According to DFT (PBEsol), trigonal Ga2MgAgGe2 (P3m1) has an average DOS within approximately ±0.2 eV of the Fermi level of 0.363 states/eV per atom.

According to rev-vdW-DF2, rhombohedral ordered Zr0.5Ti0.5Ge (R-3m) (-1.6% uniaxial strain along [0001]) has an atomic volume of 19 Å^3/atom.

At the optB88-vdW level, hexagonal MoNbN2Cl2 (P-6m2) (remark: doubtful: it includes the strain energy of another functional's geometry) shows a formation energy from the elements of -0.3 eV per atom.

According to CHGNet 0.3.0 (machine-learned potential), rhombohedral AlBiLaScO6 (R3) has a C44 of 55.95 GPa, a ν_VRH of 0.317, a polycrystalline P-wave velocity of 5.532 km s⁻¹, a transverse sound velocity v_t of the polycrystalline aggregate of 2.864 km s⁻¹ and a Debye temperature from elastic constants of 412.3 K.

According to DFT-LDA, hexagonal Ru3LaSi2 (P6/mmm) (-2.4% biaxial strain in the (0001) plane) has a computed band gap of 0.0 eV. In the lab, unstrained Ru3LaSi2 (phase not stated) shows a band gap of 0 eV (a metal, no gap).

According to DFT (PBE), trigonal Al3CuPt (P3m1) (+1% biaxial strain in the (0001) plane) (remark: without LO-TO splitting) has a highest Γ-point phonon frequency of 363 cm-1.

At the rev-vdW-DF2 level, rock-salt GaTe shows an atomic volume of 25 Å^3/atom. Measurements on GaTe (C2/m) find a volume of 29.94 Å³/atom (diffraction).

At the DFT (PBEsol) level, hexagonal MoSeTe (P-6m2) (+2.25% biaxial strain in the (0001) plane, other dimensions held) (remark: doubtful: the gap is so narrow that the bands may be inverted) shows an electron band mass of 0.64 mₑ.